MgCdSe2 (space group Pmn21); hybrid DFT (HSE06); computed band-gap energy 1.92 eV
LiNbO3-type MgTiO3 (space group R3c); MACE-MPA-0 (machine-learned potential); elastic stiffness coefficient c44 63.45 GPa; Hill-averaged Poisson ratio 0.290; polycrystalline longitudinal sound velocity 8.247 km s⁻¹; transverse elastic wave velocity in the polycrystal 4.487 km s⁻¹; Debye temperature from elastic constants 678.4 K; vs experiment: MgTiO3 (R-3): Debye temperature 687 K (from elastic constants, from the density and sound velocities measured by Liebermann); MgTiO3 (ilmenite structure, R-3): longitudinal speed of sound 8.38 km/s (polycrystal), transverse speed of sound 4.49 km/s (polycrystal)
rhombohedral Cd3Zn4S7 (space group R3m); DFT (PBEsol); harmonic mean of the directional hole effective masses 0.450 m_0; arithmetic mean of the Voigt and Reuss shear moduli 24.66 GPa; aggregate Young's modulus Y (VRH) 66.11 GPa; elastic stiffness coefficient c11 105.1 GPa; elastic stiffness coefficient c12 49.08 GPa
rhombohedral Ca4N2HI (space group R-3m); DFT (r2SCAN) (remark: without LO-TO splitting); highest phonon wavenumber at q = 0 (without LO–TO splitting) 800 1/cm
CsVOBr2Cl2 (space group C2); mBEEF (remark: doubtful); conduction-band effective mass 6.11 m_0
tetragonal ScZr2ZnN (space group P4/mmm); PET-OMat-S (machine-learned potential) (remark: without LO-TO splitting); highest phonon wavenumber at q = 0 (without LO–TO splitting) 574 1/cm
rhombohedral SrCaPt3Zn (space group R3m); revTPSS; V/N 18.8 Å^3/atom
Sn5SSe2Te2 (space group R3m), on the lattice of Ge5SSe2Te2; DFT (PBEsol); lowest zone-center optical phonon frequency (negative if imaginary) 56.41 1/cm